Simulation summary

compound, symmetry, system, expt., theory, remark, result
HgCdS2, "P6_3mc, No. 186", -, -, PET-OMAD-S (machine-learned potential), -, E_f -0.4 eV/atom
wurtzite MgO, P63mc, -, "MgO (rocksalt, Fm-3m): highest zone-centre phonon 396 cm⁻¹ (single crystal, 300 K, infrared spectroscopic ellipsometry)", PBE, without LO-TO splitting, maximum zone-center phonon frequency (no LO-TO splitting) 517 cm^-1
TiO2, Fd-3m, "+3% biaxial strain in the (001) plane, other dimensions held", -, GFN1-xTB (tight binding), -, E_strain 15.94 meV per atom; average in-plane stress (tensile positive) 3.767 GPa
W4NS, I-4m2, -, -, PBEsol, -, DOS within ~0.2 eV of E_F 0.800 states/eV per atom
ScGe2SbSe5, P3m1, -, -, LDA, -, directionally averaged hole effective mass (harmonic mean) 0.619 m_e
CoAs (cobalt arsenide), "Pnma, No. 62", +3% equibiaxial strain in (001), "unstrained CoAs (Pnma): band gap 0 eV (a metal, no gap)", PW91, -, calculated band gap 0.0 eV
TiCl2 (titanium dichloride), "P-3m1, No. 164", under 1 GPa pressure, -, PBE+D3(BJ), -, DOS within ~0.2 eV of E_F 0.652 states/eV per atom
LiMo3Se6, "P-3m1, No. 164", -, -, GFN1-xTB (tight binding), doubtful: it relaxed to a cell whose proportions differ from the given one's by over 8%, average volume per atom 19 Å³ per atom
LiCaAlF6, P-31c, "+1.5% biaxial strain in the (0001) plane, other dimensions held", -, PBEsol, -, mean distance to the closest neighbouring atom 1.900 Å; shortest Li–neighbor distance in the first coordination shell 2.038 Å; distance from Li to its farthest first-shell neighbor 2.038 Å
α-anhydrous zinc sulfate, -, -3% equibiaxial strain in (100), -, PBE, -, E_strain 8.147 meV per atom; average in-plane stress (tensile positive) -3.406 GPa
Mn3Ga, "Pm-3n, No. 223", +1% uniaxial deformation along [111], "unstrained Mn3Ga (D0_22, I4/mmm): ordered moment 3.29 μB (for Mn, 2b site, total magnitude, tilted 21 deg from c-axis, neutron diffraction)", PBEsol, -, DOS within ~0.2 eV of E_F 1.428 states/eV per atom; spin polarisation in the vicinity of the Fermi level 32.38 %; largest on-site spin moment 0.307 μ_B; E_strain 0.647 meV per atom; applied uniaxial stress (σ > 0 for tension) 1.988 GPa
VSi, "F-43m, No. 216", -, -, PET-OMat-S (machine-learned potential), -, E_f 1.0 eV/atom
3C-silicon carbide, "F-43m, No. 216", +0.5% equibiaxial strain in (001), "unstrained SiC (3C (zinc blende), F-43m): highest zone-centre phonon 797.5 cm⁻¹ (292 K, FTIR reflectance)", PBE, without LO-TO splitting, maximum zone-center phonon frequency (no LO-TO splitting) 770 cm^-1
AlGa3N2Sb2, Cm, -, -, rev-vdW-DF2, -, length of lattice vector a 11.79 Å; unit-cell parameter b 3.123 Å; c 9.222 Å; crystallographic density D_x 5.622 g/cm^3; mean distance to the closest neighbouring atom 2.152 Å; cell angle beta (conventional cell) 118.0 degrees
W2SSeTe2, "P3m1, No. 156", under 0.5 GPa pressure, -, LDA, -, effective mass of electrons 0.43 m_e
Co2Ni2PbGe, "P3m1, No. 156", under 10 GPa pressure, -, PBEsol, -, average volume per atom 12 Å³ per atom
InGa3Al2N6, "Cm, No. 8", -, -, MACE-MPA-0 (machine-learned potential), -, Debye temperature Θ_D from the average sound velocity 611.5 K
chalcopyrite silver aluminium telluride, -, +1.6% equibiaxial strain in (001), unstrained AgAlTe2 (I-42d): band gap 2.27 eV, HSE06@PBE, -, calculated smallest direct gap 1.798 eV
Mg2Hg3Te5, "Imm2, No. 44", -, -, PBEsol, -, calculated smallest direct gap 0.333 eV
rock-salt sodium fluoride, -, -, "density 2.79 g/cm³ (cubic, single crystal, 298 K), a = 4.634 Å (villiaumite, rock salt, 298 K, X-ray diffraction)", PBE, -, crystallographic density D_x 2.692 g/cm^3; mean distance to the closest neighbouring atom 2.348 Å; length of lattice vector a 4.697 Å; average of the 6 shortest interatomic distances from the Na site 2.348 Å
PbSi4C5, P3m1, -, -, PBEsol, -, crystallographic density D_x 5.374 g/cm^3; mean distance to the closest neighbouring atom 1.908 Å; length of lattice vector a 3.197 Å; c 13.25 Å; average of the 4 shortest interatomic distances from the Pb site 2.164 Å
NaLiB2O4, "I-4, No. 82", "33% unlike-species pairs, I-4 ordering", -, LAK, doubtful: it includes the strain energy of another functional's geometry, relative energy vs. the I-4 ordering with 100% heteroatomic pairs -2.633 meV per atom
LaY, P3m1, -, -, MS2, -, DOS within ~0.2 eV of E_F 1.540 states/eV per atom
Sr2ZrTiO6, I4/m, at 3 GPa, -, PBEsol, -, length of lattice vector a 5.581 Å; c 8.051 Å; crystallographic density D_x 5.433 g/cm^3; mean distance to the closest neighbouring atom 2.087 Å; shortest Sr–neighbor distance in the first coordination shell 2.571 Å; distance from Sr to its farthest first-shell neighbor 3.093 Å
Na2CO3, C2/m, +2.4% biaxial strain in the (001) plane, -, MACE-MPA-0 (machine-learned potential), -, E_strain 4.450 meV per atom; average in-plane stress (tensile positive) 2.359 GPa
InAlAsSb, "Pm, No. 6", +1.5% uniaxial deformation along [100], -, PBE+D3(BJ), -, calculated band gap 0.0 eV
6R-lead diiodide, -, -, "a = 4.557, c = 20.937 Å (diffraction); PbI2 (hexagonal (brucite type), P-3m1): density 6.16 g/cm³", rVV10, -, length of lattice vector a 4.603 Å; c 21.11 Å; crystallographic density D_x 5.931 g/cm^3; mean distance to the closest neighbouring atom 3.279 Å
Ruddlesden-Popper Sr2SnO4, I4/mmm, -1% biaxial strain in the (001) plane, -, CHGNet 0.3.0 (machine-learned potential), -, average volume per atom 15 Å³ per atom
BiSb5Te9, -, "sheet, uniaxially strained by +1% along a shortest lattice vector", -, PBE, -, effective mass of electrons 0.09 m_e
ZnSiN2, P3m1, -, -, HSE06, -, calculated band gap 1.8 eV
rock-salt HgTe, Fm-3m, -, -, WC, -, DOS within ~0.2 eV of E_F 0.563 states/eV per atom; mean magnitude of the group velocity on the Fermi surface 8.476 10⁵ m/s
Nb2Se5, "I4/mmm, No. 139", -, -, LDA, -, E_f -0.2 eV/atom